Calculated properties

According to PBEsol, SnGe2SiO8 in C2/m has a formation energy from the elements of -1.95 eV atom⁻¹.

According to BEEF-vdW, Cd5SSe4 in I4/mmm has a formation energy from the elements of -0.50 eV atom⁻¹.

At the r2SCAN+rVV10 level, WTi2SiC4 in P3m1 shows a formation energy from the elements of -0.07 eV atom⁻¹.

According to SevenNet-0 (machine-learned potential), Zr4InSiC2 in P-6m2 has a formation energy from the elements of -0.76 eV atom⁻¹.

According to WC, NaNCO in R3m has a formation energy from the elements of -0.95 eV atom⁻¹. Experimentally, it has a formation enthalpy of -405 kJ/mol, or -1.05 eV/atom (298.15 K, critically evaluated thermochemical data).

At the BEEF-vdW level, La2Al2SeS3 in Cm shows a formation energy from the elements of -1.51 eV atom⁻¹.

According to HSE06, TiNb2Mo3 in Cmmm has a formation energy from the elements of -0.08 eV atom⁻¹.

At the PET-OMat-S (machine-learned potential) level, VAu2 in I4/mmm (remark: not the ground state) shows a formation energy from the elements of -0.02 eV atom⁻¹.

According to AM05, Cs2KRbAgAuP2 in P1 has a formation energy from the elements of -0.34 eV atom⁻¹.

According to AM05, Li2Pd3Zn in P4/mmm has a formation energy from the elements of -0.44 eV atom⁻¹.

According to LDA, BaHf2As2 in I4/mmm has a formation energy from the elements of -0.92 eV atom⁻¹.

At the TPSS level, InSc3Ag2 in P4/mmm shows a formation energy from the elements of -0.34 eV atom⁻¹.